| Formula | Symmetry | experiment | Functional | Remark | Result |
|---|---|---|---|---|---|
| CdI2-type CoBr2 | - | ordered moment = 2.86 μB (for Co, 4.2 K) | HSEsol | - | spin moment of Co 2.65 μB |
| LuCo3B2 | P6/mmm, no. 191 | - | optB88-vdW | - | spin moment of Co 0.00 μB |
| CoB | Pnma, no. 62 | - | r2SCAN+rVV10 | - | spin moment of Co 0.00 μB |
| CdCl2-type CoCl2 | R-3m, no. 166 | ordered moment = 3.1 μB (rhombohedral, for Co, neutron diffraction) | rVV10 | - | spin moment of Co 2.50 μB |
| Heusler Co2TiSi | - | - | AM05 | - | spin moment of Co 0.91 μB; spin moment of Ti 0.01 μB |
| Co2SiO4 | Pnma, no. 62 | ordered moment = 3.35 μB (single crystal, for Co, 2.5 K, Co2 (4c) site, neutron diffraction) | revPBE+D3 | D3 may have made this false | spin moment of Co 2.47 μB |
| Heusler Co2TiGa | - | - | revPBE | - | spin moment of Co 0.65 μB |
| cubic CoO | Fm-3m, no. 225 | ordered moment = 3.8 μB (rock salt, for Co) | PBE0 | - | spin moment of Co 2.61 μB |
| cattierite (CoS2) | - | ordered moment = 0.85 μB (for Co, neutron diffraction) | vdW-DF-cx | - | spin moment of Co 0.81 μB |
| C15 TaCo2 | Fd-3m, no. 227 | - | BLYP | - | spin moment of Co 0.34 μB |
| L21 Co2MnSn | - | ordered moment = 0.75 μB (L2_1, for Co), ordered moment = 4 μB (L2_1, for Mn) | RPBE | - | spin moment of Co 0.99 μB; spin moment of Mn 3.24 μB |
| Co2FeGa | Fm-3m | - | vdW-DF3-opt2 | - | spin moment of Co 1.20 μB; spin moment of Fe 2.75 μB |